DFT results

## ZrTiSe2Te2 (space group P3m1), +0.5% uniaxial strain along [11-20]
HSE06+D3(BJ) results
volume: 24.3 Å³/atom

## In3AlNAs3 (space group Cm)
DFT-HSE06 results
volume: 22.9 Å³/atom

## KRbZnSe2 (space group Ima2)
N12 results
volume: 30.7 Å³/atom

## Li3Tl (space group Fm-3m), +1% (111) biaxial strain
DFT-PBEsol results
volume: 18.2 Å³/atom
measured: unstrained Li3Tl (Fm-3m): volume = 18.55 Å³/atom (diffraction)

## Cs3Br2I (space group P-3m1)
SevenNet-0 (machine-learned potential) results
volume: 53.3 Å³/atom

## SrZnOTe (space group Cmc21)
DFT-PBEsol results
volume: 23.1 Å³/atom

## MoSiGe (space group P3_212), +0.75% (0001) biaxial strain
r²SCAN+D3(BJ)-ATM results
volume: 14.2 Å³/atom

## 4H-zinc sulphide (space group P6_3mc), -1.2% uniaxial strain parallel to [11-20]
Stillinger-Weber (force field) results
volume: 19.7 Å³/atom
measured: unstrained ZnS (4-layer polytype, P63mc): volume = 19.81 Å³/atom (diffraction)

## HfTi3Ga4Sb4 (space group I4mm)
DFT-r2SCAN results
volume: 19.8 Å³/atom

## HP1-silicon disulfide, 8 GPa
rVV10 results
volume: 18.8 Å³/atom
measured: SiS2 (I-42d) at ambient pressure: volume = 21.34 Å³/atom (diffraction)

## Cd2CuZnO4 (space group P-42m)
LDA+U results
volume: 12.4 Å³/atom

## Ba3Ca2SnS6 (space group C2)
GAM results
volume: 29.8 Å³/atom

## Ca6Ni3Pd2Rh (space group Immm)
HISS results
volume: 20.8 Å³/atom

## CrRh2 (space group Cmcm)
SevenNet-0 (machine-learned potential) results
remark: doubtful: it relaxed to a cell whose proportions differ from the given one's by over 8%
volume: 13.4 Å³/atom

## CH3Cl (space group Cmc2_1), 1.5 GPa
PET-OMat-S+D3(BJ) (machine-learned potential) results
volume: 10.4 Å³/atom

## Y6C3Se2S (space group C2/m), at 1.5 GPa
DFT-HSE06 results
volume: 19.4 Å³/atom

## MnNi3S4 (space group P-43m), -0.75% (110) biaxial strain
DFT-HSE06 results
volume: 16.4 Å³/atom

## Cd4SiGeO8 (space group F-43m)
DFT-r2SCAN results
volume: 12.1 Å³/atom

## InBiO2 (space group P63/mmc), -3.6% biaxial strain in the (11-20) plane
DFT-PBEsol results
volume: 16.1 Å³/atom

## CdZrF6 (cadmium hexafluorozirconate) (space group Fm-3m), 16 GPa
rSCAN results
volume: 16.4 Å³/atom

## RbKZnO2 (space group I4mm)
N12 results
volume: 21.8 Å³/atom

## Al2B4N5Sb (space group R3)
PET-OMAD-S (machine-learned potential) results
volume: 9.7 Å³/atom

## In5PSb4 (space group R3m), -3% (0001) biaxial strain
MACE-MPA-0 (machine-learned potential) results
volume: 32.7 Å³/atom

## InCu (space group P63/mmc), at 5 GPa
DFT-PBEsol results
volume: 17.4 Å³/atom

## Cd2Sn2As2PSb (space group C2)
DFT-PBEsol results
volume: 28.6 Å³/atom

## Ga2NAs (space group P3m1), -1% (0001) biaxial strain
rMS-RPBEl results
volume: 16.9 Å³/atom

## Hf3NbC4 (space group P4/mmm)
WC results
volume: 12.0 Å³/atom

## LaAgMgIn4 (space group P4/mmm)
DFT-HSE06 results
volume: 25.5 Å³/atom

## MgGeP2 (space group I-42d)
MACE-MPA-0 (machine-learned potential) results
volume: 22.3 Å³/atom

## TlGa2Al3As6 (space group P3m1)
r²SCAN+SOC results
volume: 23.9 Å³/atom

## V2Ir3Ga (space group P4/mmm)
MACE-MPA-0 (machine-learned potential) results
volume: 14.0 Å³/atom

## BeCuGe2As4 (space group I-42m)
DFT-PBEsol results
volume: 20.3 Å³/atom